First-principles data

Calculations on Ag2Al3AuZr3 [P-62m, hexagonal] (on the lattice of Zr3Rh2AuAl3) with DFT (LDA) yield a density of states N(E) averaged over approximately E_F ± 0.2 eV of 0.557 states/eV per atom. Calculations on Be2MgS5Zn2 [R3m, rhombohedral] with DFT-PBEsol yield a calculated energy band gap of 2.73 eV. With SevenNet-0 (machine-learned potential), we obtain for Ge2NbSi2W [Cm, monoclinic] a bulk modulus B_0 of 161 GPa. With MS0, we obtain for NO2SrTa [P4mm, tetragonal] a heat of formation of -2.48 eV/atom. With DFT-HSE06, we obtain for AlMnNb [P63/mmc, hexagonal] a C33 of 209.6 GPa, a C44 of 53.00 GPa, a highest spin moment of any atom of 3.978 μB, a Poisson's ratio (Voigt–Reuss–Hill average) of 0.238, a longitudinal sound speed in the polycrystalline material of 5.937 km/s and an isotropic aggregate V_S of 3.481 km/s. Calculations on Ca3S4Sr [P4/mmm, tetragonal] with DFT-r2SCAN yield a softest optical mode frequency at q = 0 (negative if unstable) of 75.93 cm⁻¹, a mean high-frequency relative permittivity of 4.503, a long-wavelength refractive index n_∞ averaged over polarisation directions of 2.122 and an optical birefringence (extraordinary minus ordinary) of 0.001. With OFR2, we obtain for C4Si3Ta [R3m, rhombohedral] a density of states N(E) averaged over approximately E_F ± 0.2 eV of 0.323 states/eV per atom. Calculations on InSiTe3 [P-31m, trigonal] with HSE06+D3 yield a calculated energy band gap of 1.04 eV. Calculations on Mg2PbSe4Sn [Pmm2, orthorhombic] with MACE-MPA-0 (machine-learned potential) (remark: without LO-TO splitting) yield a maximum zone-center phonon frequency (no LO-TO splitting) of 216 cm⁻¹. Experiment gives ZrSiS (P4/nmm) a bulk modulus of 141 GPa (tetragonal PbFCl-type, high-pressure synchrotron XRD). Calculations on zirconium silicon sulfide [P4/nmm, tetragonal] with DFT-r2SCAN yield a bulk modulus B_0 of 131 GPa. With HISS, we obtain for Cd2AsBr [I-42d] a CBM effective mass of 0.14 mₑ. Calculations on γ′-tetranickel nitride (+2.4% biaxial strain in the (001) plane, other dimensions held) with optB88-vdW+SOC yield a density of states N(E) averaged over approximately E_F ± 0.2 eV of 1.686 states/eV per atom, a highest spin moment of any atom of 0.642 μB and a magnitude of the largest atomic orbital magnetic moment of 0.105 μB. With HSE06+D3(BJ), we obtain for AsHf4PSi2Te4 [I-42m, tetragonal] a volume per atom of 20.8 Å3/atom. Calculations on NSc2Si2Y2 [I4/mmm, tetragonal] with DFT-PBEsol yield a softest optical mode frequency at q = 0 (negative if unstable) of 119.1 cm⁻¹, a ρ_ab (phonon-limited, 300 K) of 72.37 micro-ohm cm, a phonon-limited electrical resistivity ρ_c at room temperature of 88.04 micro-ohm cm, an electron-phonon coupling constant λ of 0.413 and an average distance an electron travels between collisions at room temperature of 2.840 nm. With DFT-HSE06, we obtain for O2PSeTi4 [P-6m2, hexagonal] (remark: doubtful: it includes the strain energy of another functional's geometry) a heat of formation of -1.67 eV/atom. In the lab, unstrained HgK2Se4Sn (tetragonal) shows a band gap of 2.01 eV. With r2SCANh, we obtain for HgK2Se4Sn [I-42m, tetragonal] (+3% biaxial strain in the (001) plane) a calculated energy band gap of 2.56 eV. With EV93, we obtain for AgScI4 [I-4] (at 3 GPa) a mean high-frequency relative permittivity of 4.850, a long-wavelength refractive index n_∞ averaged over polarisation directions of 2.202 and an optical birefringence (extraordinary minus ordinary) of -0.010. Calculations on calcium nickel nitride [P42/mmc, tetragonal] with DFT-r2SCAN yield a softest optical mode frequency at q = 0 (negative if unstable) of 74.16 cm⁻¹. With DFT-PBEsol, we obtain for W2Ru5Al [Amm2] a θ_D^el of 392.6 K. With DFT-HSE06, we obtain for C2Ge5Pb [Pmm2, orthorhombic] a heat of formation of 0.58 eV/atom. With AM05, we obtain for Cd3MgS4 [I-42m, tetragonal] a volume per atom of 24.7 Å3/atom. Calculations on NaSeO4 [P-1] with DFT-PBEsol yield a static dielectric constant κ of 6.3. Calculations on Ni2CuAl [Pmmm] with DFT-r2SCAN yield a density of states N(E) averaged over approximately E_F ± 0.2 eV of 0.343 states/eV per atom, a mean Fermi speed of 5.562 10⁵ m/s, a direction-averaged ω_p of 5.441 eV, a direction-averaged ρλ of 10.89 10⁻¹⁶ Ω m² and an energy per atom referenced to the P4/mmm structure of 37.05 meV atom⁻¹. With DFT (LDA), we obtain for B4Ca2Co4NO [Cmmm, orthorhombic] (+2.4% uniaxial strain along [100], other dimensions held) a density of states N(E) averaged over approximately E_F ± 0.4 eV of 0.564 states/eV per atom. Calculations on Ga2STe [P-3m1, trigonal] (+2.25% shear strain between [1-100] and [0001]) with rVV10 yield a softest optical mode frequency at q = 0 (negative if unstable) of 19.23 cm⁻¹. Calculations on FeGeRuTi [F-43m, cubic] (-1.5% uniaxial strain along [001]) with HISS yield a calculated smallest valence-to-conduction band gap at the same k-point of 1.967 eV, an E_strain of 3.442 meV atom⁻¹ and a σ (uniaxial, tension positive) of -5.889 GPa. With DFT-r2SCAN, we obtain for Al8CuTiW2 [P312, trigonal] (remark: doubtful) an intrinsic resistivity at 300 K of 131.7 micro-ohm cm. With DFT-r2SCAN, we obtain for AlIn2N4Sc [Amm2, orthorhombic] (at 4 GPa) a calculated smallest valence-to-conduction band gap at the same k-point of 1.792 eV. Calculations on Ni2P2Ta [P-3m1, trigonal] with MACE-MPA-0 (machine-learned potential) yield a G_Hill of 60.20 GPa, a Young's modulus (Voigt–Reuss–Hill average) of 160.0 GPa, a C11 of 236.2 GPa, a C12 of 117.0 GPa, a C13 of 109.1 GPa and a C33 of 261.4 GPa. With HSE03, we obtain for CoNi5 [P-62m, hexagonal] (on the lattice of CoPd5) (remark: doubtful: the run may have ended in a false, metastable or unconverged electronic or spin state) a magnetic moment per atom of 1.19 μB per atom. Calculations on TeAsCl [P3m1] with PET-MAD-S 1.6+D3(BJ) (machine-learned potential) yield a volume per atom of 26.7 Å3/atom. In experiments on unstrained Al2O3 (R-3c), the electronic permittivity is 3.1 (single crystal, 300 K). In experiments on unstrained Al2O3 (corundum, R-3c), the refractive index is 1.76 (average value). With DFT-r2SCAN, we obtain for theta-alumina (-1.5% uniaxial strain along [010]) a softest optical mode frequency at q = 0 (negative if unstable) of 193.2 cm⁻¹, a mean high-frequency relative permittivity of 2.967 and a long-wavelength refractive index n_∞ averaged over polarisation directions of 1.722.